Calculations on Ti3WCN in Imm2, orthorhombic with MACE-MPA-0 (machine-learned potential) yield a bulk modulus of 184 GPa. Calculations on Ca2Pd3Sn2 in R3m, rhombohedral with DFT (r2SCAN) yield a D(E) averaged from about 0.2 eV below to about 0.2 eV above EF of 0.545 states/eV per atom. With r2SCAN-L, we obtain for WMoC2 in Pmm2 a D(E) averaged from about 0.2 eV below to about 0.2 eV above EF of 0.185 states/eV per atom and an average electron speed at the Fermi level of 4.798 10⁵ m/s. With DFT (r2SCAN), we obtain for Sc2RuAl in Fm-3m, cubic a ρ_calc of 5.114 g/cm³, a ⟨dNN⟩ of 2.843 angstrom, a lattice constant a of 6.566 angstrom and a mean Al-site bond distance (CN = 8) of 2.843 angstrom. Calculations on SrCaNI in P63mc, hexagonal with v2-sregTM (remark: doubtful) yield a hole effective mass (harmonic mean over directions) of 4.908 m_e. With DFT (r2SCAN), we obtain for ilmenite-type sodium niobium oxide (-2% biaxial strain in the (0001) plane) a lowest zone-centre optic mode frequency (negative when imaginary) of 165.0 1/cm, a relative permittivity εr (electronic contribution, averaged over directions) of 3.738, a directionally averaged long-wavelength refractive index of 1.933 and a birefringence (ne − no) of -0.375. With r2SCANh, we obtain for ordered Mg0.5Zn0.5Te in Pmc21, orthorhombic (+2.4% biaxial strain in the (100) plane, other dimensions held) a calculated lowest direct bandgap of 2.461 eV. With r2SCAN+SOC, we obtain for Si3C in Imm2, orthorhombic (on the lattice of Ge3C) a D(E) averaged from about 0.2 eV below to about 0.2 eV above EF of 0.071 states/eV per atom. Calculations on Zn4SeSPo2 in I-4 (+3% uniaxial strain along [110]) with DFT (r2SCAN) yield a lowest zone-centre optic mode frequency (negative when imaginary) of 53.12 1/cm. Calculations on Sc4InB2S in P-6m2 with DFT (r2SCAN) yield a formation energy from the elements of -0.75 eV per atom. With SCAN, we obtain for LiIrTe2 in P63/mmc (remark: doubtful) a hole effective mass (harmonic mean over directions) of 0.481 m_e. Calculations on ScSiTe3 in P-31m, trigonal with rev-vdW-DF2 yield an atomic volume of 30.2 Å³ per atom. With GFN1-xTB (tight binding), we obtain for Al3P2As in I-4m2 (+1% biaxial strain in the (001) plane) an energy difference ΔE with respect to the unstrained lattice of 1.250 meV atom⁻¹ and an average in-plane stress (σxx + σyy)/2 (tensile > 0) of 0.914 GPa. In experiments on unstrained VRh3 (Pm-3m), the volume is 13.66 Å³/atom (diffraction). Calculations on VRh3 in Pm-3m, cubic (-0.75% uniaxial strain along [111]) with hybrid DFT (HSE06) yield an atomic volume of 13.1 Å³ per atom. Calculations on TlCuS in P4/nmm, tetragonal (on the lattice of TlCuSe) with r2SCAN+rVV10 yield a ⟨dNN⟩ of 2.653 angstrom and a mean S-site bond distance (CN = 4) of 2.412 angstrom. With AM05, we obtain for CuPt in P4/nmm, tetragonal a D(E) averaged from about 0.2 eV below to about 0.2 eV above EF of 0.828 states/eV per atom and an average electron speed at the Fermi level of 4.233 10⁵ m/s. With PET-OMat-S (machine-learned potential), we obtain for TiTa3V2N6 in R32, rhombohedral a bulk modulus of 327 GPa. With PET-OMat-S (machine-learned potential), we obtain for Hf5Cr in Cmmm a formation energy from the elements of 0.10 eV per atom. With DFT (PBEsol), we obtain for ordered Ba0.5Sr0.5Ga2 in F-43m, cubic a Drude plasma energy ħω_p averaged over directions of 5.451 eV, a mean ρ0 × λ over crystal directions of 12.03 10⁻¹⁶ Ω m², a νH of 0.218, a longitudinal wave velocity of the polycrystalline aggregate of 3.827 km s⁻¹, a polycrystalline shear wave velocity of 2.298 km s⁻¹ and an elastic Debye temperature θD of 266.4 K. Calculations on InAl4P3As2 in R3m (at 4.5 GPa) with DFT (r2SCAN) yield a ΔV/V of -4.957 %. Calculations on Ti2MoAu in Ama2, orthorhombic with DFT (PBEsol) (remark: without LO-TO splitting) yield a top zone-centre optical mode of 344 1/cm. With DFT (LDA), we obtain for ordered Cd0.4Zn0.6S0.4Te0.6 in R3m, rhombohedral an atomic volume of 25.5 Å³ per atom. As measured, ScNi (Pm-3m) has a = 3.171 Å (polycrystal, X-ray diffraction). Calculations on ScNi in Pm-3m, cubic with DFT (PBEsol) yield a lattice constant a of 3.124 angstrom, a ρ_calc of 5.646 g/cm³ and a ⟨dNN⟩ of 2.705 angstrom. Calculations on Ag3In2 in P-3m1 with r2SCAN+SOC yield a D(E) averaged from about 0.2 eV below to about 0.2 eV above EF of 0.253 states/eV per atom. With MACE-MPA-0 (machine-learned potential), we obtain for CaAl2C2 in P-3m1, trigonal a shear modulus (VRH average) of 83.05 GPa, a polycrystalline Young's modulus (Hill) of 203.5 GPa, a second-order elastic constant C11 of 270.3 GPa, a second-order elastic constant C12 of 87.56 GPa, a second-order elastic constant C13 of 49.41 GPa and a second-order elastic constant C33 of 213.7 GPa. With hybrid DFT (HSE06), we obtain for Ba2Sb2O5 in P21/c, monoclinic a calculated lowest direct bandgap of 2.743 eV. With DFT (PBEsol), we obtain for BaSr2Zn in P4/mmm, tetragonal a bulk modulus of 16 GPa. With hybrid DFT (HSE06), we obtain for thallium(I) hexafluoroantimonate in R-3, rhombohedral a calculated band gap Eg of 6.23 eV. Calculations on MgGa2SeS2Te in P1, triclinic with PET-OMat-S (machine-learned potential) yield a shear modulus (VRH average) of 19.07 GPa, a polycrystalline Young's modulus (Hill) of 48.10 GPa, a highest phonon frequency at q = 0 for the cell used in the calculation of 317.0 1/cm, an energy of mixing ΔE_mix (reference states: MgGa2Se3Te and MgGa2S3Te, both in space group P1) of 1.279 meV atom⁻¹, a νH of 0.261 and a longitudinal wave velocity of the polycrystalline aggregate of 3.878 km s⁻¹. Calculations on Mg3GeSe4 in I-42m, tetragonal with WC yield a formation energy from the elements of -0.88 eV per atom. Calculations on Sr2SnI6 in C2/m, monoclinic (-1.5% biaxial strain in the (001) plane) with PET-OMat-S+D3(BJ) (machine-learned potential) yield an atomic volume of 42.8 Å³ per atom. With r2SCAN+rVV10, we obtain for Cu2TeI3Br3 in P1, triclinic an energy of mixing ΔE_mix (reference states: Cu2TeBr6 and Cu2TeI6, both in space group R-3) of 5.067 meV atom⁻¹.